Calculated properties

| Crystal | Symmetry | System | Theory | Volume [Å³ per atom] | expt. |
|---|---|---|---|---|---|
| Ir2PdAl3 | P4/mmm | - | DFT (r2SCAN) | 13.7 | - |
| Sn2Si2CGe3 | Amm2 | at 6 GPa | DFT-PBEsol | 19.8 | - |
| YCuZnAl2 | I4mm | - | HSE12s | 18.0 | - |
| IrGe | P4/nmm | - | hybrid DFT (HSE06) | 14.9 | IrGe (Pnma): volume 15.37 Å³/atom (diffraction) |
| Ca3PN3 | P4/mmm | - | PET-MAD-S 1.6 (machine-learned potential) | 15.0 | - |
| Fr3CsPt2H4 | Amm2 | -1.5% (100) biaxial strain | HISS | 26.8 | - |
| MgGeO3 | P21/m | +3.6% (001) biaxial strain | r²SCAN+D3(BJ) | 12.3 | unstrained MgGeO3 (C2/c): volume 10.88 Å³/atom (293 K, diffraction) |
| PbSnSSe | P2/m | +0.8% (010) biaxial strain | r²SCAN+rVV10+SOC | 26.6 | - |
| stannite Cu2MnSnS4 | I-42m | - | DFT (r2SCAN) | 20.3 | - |
| PtAu4 | I4/m | -0.75% biaxial strain in the (100) plane | DFT (r2SCAN) | 17.0 | - |
| PdSnSe2 | R-3m | - | PET-OMAD-S (machine-learned potential) | 20.8 | - |
| In4Al3NP6 | R3m | - | SevenNet-0 (machine-learned potential) | 22.3 | - |
| ScPdCuZn | F-43m | - | mBEEF | 15.4 | - |
| 10H-SiC | P3m1 | - | optB86b-vdW | 10.5 | volume 10.34 Å³/atom (diffraction) |
| Sn2Si | Imma | - | GFN1-xTB (tight binding) | 28.9 | - |
| CsSiS3 | P-1 | - | PET-OMat-S (machine-learned potential) | 29.3 | - |